gamma-nickel orthosilicate, opposite spins on successive (001) layers | PBE | highest spin magnetic moment among all atomic sites 1.584 μB | ΔE relative to the ferromagnetic (FM) start 16.53 meV per Ni atom; vs measured: Ni2SiO4 (Pnma): ordered moment = 2.03 μB (for Ni, 2 K, neutron powder diffraction)
MoSeTe (P6̄m2), under biaxial strain of +2% in the (0001) plane | PBE+D3(BJ) | a-axis length 3.451 Å | unit-cell parameter c 13.10 Å | mass density 7.438 g/cm^3 | mean NN distance 2.638 Å | shortest Te–X distance (X in the first shell) 2.709 Å | longest Te bond length in the first coordination shell 2.709 Å
Ba₂O₆PSb (Fm3̄m) | r2SCAN | calculated minimum direct band gap 3.190 eV
CaGaAl2As (P3m1) | PET-OMAD-S (machine-learned potential) | frequency of the lowest Γ-point optical mode (negative values denote imaginary frequencies) 82.44 cm^-1